Calculated properties

Task: estimate the r2SCAN meta-GGA result for Ge7Si5 (space group P3m1).
Answer: lattice constant a 3.938 Å and lattice constant c 19.27 Å

Task: estimate the DFT (PBEsol) result for In incorporated on the Si sublattice (In_Si) (site 4 of 4) in PdPtIr2Si4 (space group Pm) (12.5% In).
Answer: lattice constant a 5.507 Å, lattice constant b 3.500 Å, lattice constant c 6.188 Å, mean distance from the doped site to its 8 nearest neighbours 2.722 Å and change in volume per atom 3.567 %

Q: What does DFT (PBEsol) give for tetragonal GeS2 (space group I-42d)?
A: The lattice constant a is 5.569 Å, the lattice constant c is 9.038 Å, the density is 3.240 g/cm³, the mean distance to the nearest neighbour is 2.236 Å and the shortest distance between two atoms is 2.236 Å.
Measurements on it find a = 5.48, c = 9.14 Å (II). Measurements on GeS2 (orthorhombic, Fdd2) find a density of 2.94 g/cm³ (single crystal).

Q: What does DFT (PBE) give for HfLi8O6 (space group R-3)?
A: The lattice constant a is 5.492 Å and the lattice constant c is 15.48 Å.

Task: estimate the DFT (PBE) result for MoW3Si8 (space group Immm).
Answer: lattice constant a 4.564 Å, lattice constant b 7.869 Å, lattice constant c 9.127 Å, density 8.837 g/cm³, mean distance to the nearest neighbour 2.609 Å and shortest distance between two atoms 2.598 Å

Q: What does DFT (PBE) give for Ge incorporated on the In sublattice (Ge_In) in InBP2 (space group P-4m2) (1 in 8)?
A: The lattice constant a is 3.582 Å, the mean distance from the doped site to its 4 nearest neighbours is 2.388 Å and the change in volume per atom is -1.333 %.

Q: What does DFT-LDA give for baddeleyite (ZrO2)?
A: The lattice constant a is 5.081 Å, the lattice constant b is 5.180 Å, the lattice constant c is 5.234 Å, the density is 6.024 g/cm³, the mean distance to the nearest neighbour is 2.071 Å and the β of the conventional cell is 99.46 °.
Experiment gives it a = 5.147, b = 5.204, c = 5.313 Å (X-ray powder diffraction, on the paper's own axes) and a density of 5.69 g/cm³ (baddeleyite).

Task: estimate the DFT (PBEsol) result for PtNi2Al3 (space group Cmmm).
Answer: lattice constant a 4.123 Å, lattice constant b 12.31 Å and lattice constant c 2.994 Å

Task: estimate the r2SCAN meta-GGA result for C incorporated on the B sublattice (C_B) in cubic perovskite Rh3ScB (25% C).
Answer: lattice constant a 4.090 Å, mean distance from the doped site to its 6 nearest neighbours 2.021 Å and change in volume per atom -0.424 %

Q: What does DFT (PBE) give for Sb substituting for Zr in cubic BaZrO3 (space group Pm-3m) (1 in 7)?
A: The lattice constant a is 4.241 Å, the mean distance from the doped site to its 6 nearest neighbours is 2.160 Å and the change in volume per atom is 0.715 %.

Q: What does DFT (PBEsol) give for Mg2SSe (space group P-4m2)?
A: The lattice constant a is 4.099 Å and the lattice constant c is 5.785 Å.

Q: What does PBE+D3(BJ) give for romarchite (SnO)?
A: The lattice constant a is 3.841 Å and the lattice constant c is 4.742 Å.
Experimentally, it has a = 3.849, c = 4.894 Å (296 K, diffraction).

Task: estimate the DFT (PBEsol) result for TiGe2 (space group Immm).
Answer: lattice constant a 3.074 Å, lattice constant b 3.515 Å, lattice constant c 8.709 Å, density 6.816 g/cm³, mean distance to the nearest neighbour 2.729 Å and shortest distance between two atoms 2.729 Å
Measurements on TiGe2 (TiSi2 type, Fddd) find a density of 6.69 g/cm³ (X-ray).

Task: estimate the DFT (PBE) result for AuPd (space group P4/nmm).
Answer: lattice constant a 2.862 Å and lattice constant c 8.103 Å

Task: estimate the DFT (PBEsol) result for CoZrH3 (space group Cmcm).
Answer: lattice constant a 3.510 Å, lattice constant b 10.28 Å, lattice constant c 4.229 Å, density 6.669 g/cm³, mean distance to the nearest neighbour 1.729 Å and shortest distance between two atoms 1.594 Å
Measurements on it find a = 3.527, b = 10.463, c = 4.343 Å (powder, 298 K, diffraction, on the paper's own axes) and a density of 6.5 g/cm³.

Task: estimate the DFT (PBEsol) result for SnFe2V (space group Fm-3m) (remark: not the ground state).
Answer: lattice constant a 5.901 Å
In the lab, it shows a = 5.959 Å (diffraction).